Computed values

crystal; symmetry; method; remark; formation energy per atom [eV per atom]; observed
sulvanite-type Cu3NbSe4; -; PBE+D3; -; -0.42; -
BaFe2Se3; #62; PBE+D3; -; -0.87; -
AsNaS2; #14; RPBE; it relaxed far from the starting structure; -0.58; -
BiCl6Cs2Na; #225; DFT (r2SCAN); -; -1.88; -
MgNb2O6; Pbcn; PBE0; -; -2.85; formation enthalpy -2576 kJ/mol (powder, DSC heat of reaction of MgO with Nb2O5)
alpha-La2S3; -; DFT-PBE; -; -2.21; formation enthalpy -1287 kJ/mol (orthorhombic)
full-Heusler AlMn2V; -; MACE-MPA-0 (a learned potential that was trained on PBE), at its own relaxed structure and not DFT's; -; -0.31; -
CsCl-type CsAu; Pm-3m; DFT (r2SCAN); -; -0.37; -